Calculated properties

Task: estimate the r2SCAN result for intermetallic TiAuIn [P6<sub>3</sub>/mmc].
Answer: theoretical band gap 0.00 eV

Q: What does PET-MAD-S 1.6 (machine-learned potential) give for the strontium silver fluoride SrAg<sub>6</sub>F<sub>8</sub> [R-3] (ε = +3% along [1-100], all other strain components zero)?
A: The energy relative to the unstrained cell is 2.826 meV/atom and the uniaxial stress, positive in tension is 1.862 GPa.

Task: estimate the optB86b-vdW result for intermetallic VMnAl<sub>2</sub> [F-43m].
Answer: bulk modulus 172 GPa

Q: What does r2SCAN give for intermetallic SrPd<sub>2</sub>In [P6<sub>3</sub>/mmc] (-0.5% uniaxial strain parallel to [11-20])?
A: The lattice constant a is 4.623 Å, the lattice constant c is 10.29 Å, the density is 7.273 g/cm³, the mean distance to the nearest neighbour is 2.812 Å, the shortest distance from Sr to its first shell of neighbours is 3.107 Å and the longest distance from Sr to its first shell of neighbours is 3.712 Å.

Q: What does HSE06 give for intermetallic CdAg<sub>3</sub> [P-6m2]?
A: The density of states within about 0.2 eV of the Fermi level is 0.219 states/eV per atom.

Task: estimate the SG4 result for SrZrO3 [R3c].
Answer: volume 13.8 Å³ per atom
In the lab, SrZrO3 (Pnma) shows a volume of 13.79 Å³/atom (diffraction).

Q: What does SevenNet-0 (machine-learned potential) give for the calcium zinc cadmium arsenide Ca<sub>4</sub>ZnCdAs<sub>4</sub> [Cm]?
A: The transverse speed of sound in a polycrystal is 2.083 km/s and the elastic Debye temperature is 236.6 K.

Task: estimate the r2SCAN+D4 result for Hg3ZnSe4 [R3m] (+2% biaxial strain in the (11-20) plane).
Answer: volume 28.0 Å³ per atom

Task: estimate the HSE06+D3 result for InSe [Cm].
Answer: volume 30.1 Å³ per atom

Q: What does PBEsol give for Sc3CoIn2 [P4/mmm]?
A: The bulk modulus is 86 GPa.

Q: What does r2SCAN+D3(BJ) give for In<sub>2</sub>Si<sub>4</sub>O<sub>11</sub> [P-1]?
A: The lowest optical phonon at the zone centre (negative if imaginary) is -216.7 cm⁻¹.

Task: estimate the HSE06 result for Ga2AlIn2Sb5 [R3m].
Answer: theoretical smallest direct gap 0.472 eV

Q: What does MACE-MPA-0 (machine-learned potential) give for CoSn2 [Fm-3m] (+1% biaxial strain in the (001) plane)?
A: The energy relative to the unstrained cell is 2.154 meV/atom and the mean in-plane stress, positive in tension is 1.728 GPa.

Task: estimate the WC result for intermetallic Nb<sub>2</sub>MoRu [Fm-3m].
Answer: formation energy -0.24 eV per atom

Task: estimate the PET-MAD-S 1.6+D3(BJ) (machine-learned potential) result for Ga<sub>3</sub>InSe<sub>4</sub>Te<sub>2</sub> [Cm].
Answer: lowest optical phonon at the zone centre (negative if imaginary) 41.24 cm⁻¹

Q: What does OFR2 give for the titanium oxide Ti<sub>2</sub>O [P4<sub>2</sub>/mnm] (remark: doubtful: it includes the strain energy of another functional's geometry)?
A: The formation energy is -1.88 eV per atom.